Computed values

crystal & space group & case & observed & method & remark & result \\
\hline
B$_{5}$Bi$_{2}$As$_{2}$Sb & R3m & - & - & r2SCAN meta-GGA & - & computed bandgap energy 0.5 eV \\
ordered CuIn$_{0.5}$Al$_{0.5}$SeS & P1 & - & - & HISS & - & mean atomic volume 21 Å^3/atom \\
In3AlAs4 & R3m & - & - & DD-r²SCANH+SOC & - & computed bandgap energy 0.8 eV \\
ordered Sr$_{0.5}$Ca$_{0.5}$I$_{2}$ & P2/m & +1% (100) biaxial strain & - & SevenNet-0+D3(BJ) (machine-learned potential) & - & mean atomic volume 42 Å^3/atom \\
In$_{5}$Al$_{2}$As$_{5}$Bi$_{2}$ & R3m & - & - & PET-MAD-S 1.6 (machine-learned potential) & - & formation energy from the elements -0.3 eV/atom \\
Zn$_{2}$TiSnO$_{6}$ & R3 & - & - & HSE06 hybrid DFT & - & computed bandgap energy 4.5 eV \\
TiAgZnAl & Pmmm & - & - & MS2 & - & average DOS within approximately ±0.2 eV of the Fermi level 0.644 states/eV per atom; mean Fermi velocity ⟨v$_{F}$⟩ 4.114 10⁵ m/s \\
ordered LiSnBr$_{0.5}$Cl$_{2.5}$ & P1 & - & - & r2SCAN meta-GGA & - & formation energy from the elements -1.5 eV/atom \\
TaWV$_{2}$P$_{4}$ & Fmm2 & - & - & r²SCAN+SOC & - & average DOS within approximately ±0.2 eV of the Fermi level 0.404 states/eV per atom \\
BaPtF & R$\bar{3}$m & - & - & OFR2 & - & computed bandgap energy 0.4 eV \\
NbMoSeTe3 & P3m1 & - & - & optB88-vdW & - & average DOS within approximately ±0.2 eV of the Fermi level 0.627 states/eV per atom \\
CsRbGeBr4 & I4mm & +2% biaxial strain in the (110) plane & - & DFT (PBEsol) & doubtful & average high-frequency dielectric constant 5.185; long-wavelength index of refraction (isotropic average) 2.277 \\
Sn3Si6C & Imm2 & at 1 GPa & - & vdW-DF2 & - & average DOS within approximately ±0.2 eV of the Fermi level 0.140 states/eV per atom \\
LuScAs$_{2}$O$_{8}$ & I$\bar{4}$ & - & - & mBEEF & - & formation energy from the elements -2.5 eV/atom \\
cupric selenite & P$\bar{1}$ & - & CuSeO3 (P21/c): ordered moment 0.73 μB (for Cu, the larger of two copper sites' moments, at 1.5 K, by neutron diffraction, on a powder and a single crystal) & LDA+U & not the ground state & largest local spin magnetic moment μ$_{spin}$ 0.650 μ_B \\
CaMg$_{2}$Ag$_{2}$ & I4/mmm & -1% (100) biaxial strain & - & r2SCAN meta-GGA & - & mean atomic volume 23 Å^3/atom \\
ordered Hf$_{0.5}$Zr$_{0.5}$RuSb & P$\bar{4}$m2 & uniaxial [110] strain of +2.4% & - & DFT (PBEsol) & - & frequency of the lowest Γ-point optical mode (negative values denote imaginary frequencies) 88.76 cm-1 \\
MgZrF6 & Fm-3m & - & - & HSE06 hybrid DFT & - & computed bandgap energy 9.2 eV \\
Ga$_{2}$BiSb & P$\bar{4}$m2 & - & - & r2SCAN meta-GGA & - & density 6.417 g/cc; mean nearest-neighbour (NN) spacing 2.691 Å; average distance between Sb and its 4 nearest neighbours 2.678 Å; average distance between Bi and its 4 nearest neighbours 2.729 Å \\
Y$_{2}$BiO$_{2}$ & I4/mmm & -1.2% (100) biaxial strain & - & HSE06 hybrid DFT & - & frequency of the lowest Γ-point optical mode (negative values denote imaginary frequencies) 61.76 cm-1 \\
In$_{3}$PAs$_{2}$ & Imm2 & - & In3PAs2 (alloy, F-43m): band gap 0.7 eV (0 K, transmission edge and photoluminescence) & HSE06 hybrid DFT & - & computed bandgap energy 0.7 eV \\
VFe$_{2}$Ni & R$\bar{3}$m & - & - & r2SCAN meta-GGA & doubtful & formation energy from the elements 0.1 eV/atom \\
LiYCl$_{4}$ & C2/m & uniaxial [010] strain of +1% & - & r²SCAN+D3(BJ) & without LO-TO splitting & highest Γ-point phonon frequency 310 cm-1 \\
Ba$_{2}$HfSe$_{4}$ & I4/mmm & +0.5% (001) biaxial strain & - & HSE06 hybrid DFT & - & mean atomic volume 31 Å^3/atom \\
Lu$_{3}$ScB$_{8}$ & P6/mmm & -1% (11$\bar{2}$0) biaxial strain & - & MACE-MPA-0 (machine-learned potential) & - & elastic strain energy 3.342 meV per atom; mean in-plane stress σ$_{∥}$ (positive = tensile) -5.082 GPa \\
B$_{5}$Al$_{3}$P$_{5}$As$_{3}$ & P3m1 & - & - & DFT (PBEsol) & - & mean atomic volume 15 Å^3/atom \\
Cu$_{2}$CdSiTe$_{2}$S$_{2}$ & Fmm2 & - & - & r2SCAN meta-GGA & - & mean atomic volume 23 Å^3/atom \\
MoPdSe$_{4}$ & P2$_{1}$/c & - & - & DFT (PBEsol) & - & average distance between Pd and its 6 nearest neighbours 2.583 Å; average distance between Mo and its 6 nearest neighbours 2.489 Å \\
BaCdPt$_{2}$Al & I$\bar{4}$m2 & - & - & HSEsol & - & computed bandgap energy 0.0 eV \\
FeAl2Si & P63/mmc & - & - & PBEsol+DMFT & - & largest long-lived d-shell local moment in the paramagnetic state 0.097 μ_B; highest instantaneous on-site magnetic moment of the d electrons 1.599 μ_B; quasiparticle mass enhancement 1/Z 1.155 \\
aluminium thiophosphate & I$\bar{4}$ & - & AlPS4 (P222): volume 23.99 Å³/atom (diffraction) & DFT-LDA & - & mean atomic volume 21 Å^3/atom \\
ordered Cd$_{0.6}$Zn$_{0.4}$S$_{0.8}$Se$_{0.2}$ & R3m & - & - & r2SCAN meta-GGA & - & hole effective mass (harmonic mean over directions) 0.427 m_0 \\